crystal & symmetry & system & method & result & experimental value \\
\hline
Ba2ZrPbO6 & Fm-3m & - & MACE-MPA-0 (machine-learned potential) & polycrystalline shear modulus in the Voigt-Reuss-Hill approximation 66.71 GPa; Hill-averaged Young's modulus 170.9 GPa; elastic stiffness c11 230.0 GPa; elastic stiffness c12 79.68 GPa; elastic stiffness c44 61.60 GPa; polycrystalline Poisson's ratio ν (Hill average) 0.281 & - \\
ZrGe₂N₄ & R3m & - & PET-MAD-S 1.6 (machine-learned potential) & polycrystalline shear modulus in the Voigt-Reuss-Hill approximation 85.03 GPa; Hill-averaged Young's modulus 223.2 GPa; elastic stiffness c11 333.7 GPa; elastic stiffness c12 160.6 GPa; elastic stiffness c13 128.2 GPa; elastic stiffness c33 293.7 GPa & - \\
CdSc2O4 & R3m & - & MACE-MPA-0 (machine-learned potential) & polycrystalline shear modulus in the Voigt-Reuss-Hill approximation 27.48 GPa; Hill-averaged Young's modulus 75.62 GPa; elastic stiffness c11 187.0 GPa; elastic stiffness c12 119.3 GPa; elastic stiffness c13 47.31 GPa; elastic stiffness c33 145.4 GPa & - \\
T2-Ta₅B₂Si & - & - & PET-OMat-S (machine-learned potential) & polycrystalline shear modulus in the Voigt-Reuss-Hill approximation 174.0 GPa; Hill-averaged Young's modulus 421.9 GPa; elastic stiffness c11 479.4 GPa; elastic stiffness c12 111.0 GPa; elastic stiffness c13 143.5 GPa; elastic stiffness c33 444.8 GPa & - \\
lutetium strontium vanadium oxide (LuSr₂VO₆) & P4/mmm & - & PET-MAD-S 1.6 (machine-learned potential) & polycrystalline shear modulus in the Voigt-Reuss-Hill approximation 82.15 GPa; Hill-averaged Young's modulus 205.8 GPa; elastic stiffness c11 285.1 GPa; elastic stiffness c12 68.68 GPa; elastic stiffness c13 53.71 GPa; elastic stiffness c33 324.2 GPa & - \\
aluminum gallium magnesium selenide (AlGaMgSe₄) & R3m & - & GGA-PBE & polycrystalline shear modulus in the Voigt-Reuss-Hill approximation 15.92 GPa; Hill-averaged Young's modulus 41.38 GPa; elastic stiffness c11 74.91 GPa; elastic stiffness c12 34.07 GPa; elastic stiffness c13 14.89 GPa; elastic stiffness c33 47.27 GPa & - \\
cubic barium metastannate & - & starting symmetry: Pmmm & GGA-PBEsol & polycrystalline shear modulus in the Voigt-Reuss-Hill approximation 96.63 GPa; Hill-averaged Young's modulus 238.5 GPa; elastic stiffness c11 283.1 GPa; elastic stiffness c12 82.69 GPa; elastic stiffness c44 94.31 GPa & shear modulus = 99.9 GPa (polycrystal, 95% dense, ultrasonic pulse-echo), Young's modulus = 244 GPa (powder, ultrasonic pulse-echo) \\
AgAuY2O4 & P-6m2 & - & MACE-MPA-0 (machine-learned potential) & polycrystalline shear modulus in the Voigt-Reuss-Hill approximation 30.45 GPa; Hill-averaged Young's modulus 83.30 GPa; elastic stiffness c11 158.4 GPa; elastic stiffness c12 62.64 GPa; elastic stiffness c13 73.62 GPa; elastic stiffness c33 225.8 GPa & - \\
TiSnS4 & Imma & - & PET-MAD-S 1.6 (machine-learned potential) & polycrystalline shear modulus in the Voigt-Reuss-Hill approximation 29.45 GPa; Hill-averaged Young's modulus 72.95 GPa & - \\
intermetallic Ru₅Ni₃Ag₂ & Cmmm & - & PET-OMat-S (machine-learned potential) & polycrystalline shear modulus in the Voigt-Reuss-Hill approximation 77.58 GPa; Hill-averaged Young's modulus 206.5 GPa; polycrystalline Poisson's ratio ν (Hill average) 0.331; polycrystalline longitudinal elastic wave velocity vl 5.300 km s⁻¹; isotropic aggregate VS 2.665 km s⁻¹; Debye temperature derived from elastic moduli 372.4 K & - \\
ZrTiS₂Se₂ & P3m1 & - & PBE+D3(BJ) & polycrystalline shear modulus in the Voigt-Reuss-Hill approximation 28.23 GPa; Hill-averaged Young's modulus 68.39 GPa; elastic stiffness c11 119.3 GPa; elastic stiffness c12 23.91 GPa; elastic stiffness c13 13.03 GPa; elastic stiffness c33 50.14 GPa & - \\
barium tungsten rhenium oxide (Ba₂WReO₆) & Fm3̄m & - & CHGNet 0.3.0 (machine-learned potential) & polycrystalline shear modulus in the Voigt-Reuss-Hill approximation 15.13 GPa; Hill-averaged Young's modulus 43.82 GPa; elastic stiffness c11 145.3 GPa; elastic stiffness c12 136.2 GPa; elastic stiffness c44 31.74 GPa; polycrystalline Poisson's ratio ν (Hill average) 0.448 & - \\